{"compound": "CuCrV₂", "space_group": "P4/mmm", "method": "HISS", "mean atomic volume [Å³/atom]": 12.1}
{"compound": "Ni₂CoMgB", "space_group": "P4/mmm", "method": "r2SCAN", "mean atomic volume [Å³/atom]": 11.0}
{"compound": "C₁₄H₂₄Si₂", "space_group": "C2/m", "method": "r2SCAN+D3(BJ)", "remark": "doubtful: two programs disagree under rVV10", "mean atomic volume [Å³/atom]": 9.5, "experimental value": "volume = 10.27 Å³/atom (173 K, diffraction)"}
{"compound": "BeNaKGeCl₆", "space_group": "R3", "method": "PET-OMat-S+D3(BJ) (machine-learned potential)", "mean atomic volume [Å³/atom]": 27.3}
{"compound": "AlLiS₂", "space_group": "I4̄2d", "method": "PBEsol", "mean atomic volume [Å³/atom]": 19.8}
{"compound": "R-Nb₂O₅", "space_group": "C2/m", "method": "PBEsol", "mean atomic volume [Å³/atom]": 13.9, "experimental value": "volume = 14.64 Å³/atom (diffraction)"}
{"compound": "C₆HF₅O", "space_group": "Cc", "method": "r2SCAN+D3(BJ)", "mean atomic volume [Å³/atom]": 11.0, "experimental value": "volume = 12.02 Å³/atom (292 K, diffraction)"}
{"compound": "La12PdAuIn4", "space_group": "P-62m", "system": "-0.75% biaxial strain in the (0001) plane", "method": "BEEF-vdW", "mean atomic volume [Å³/atom]": 32.5}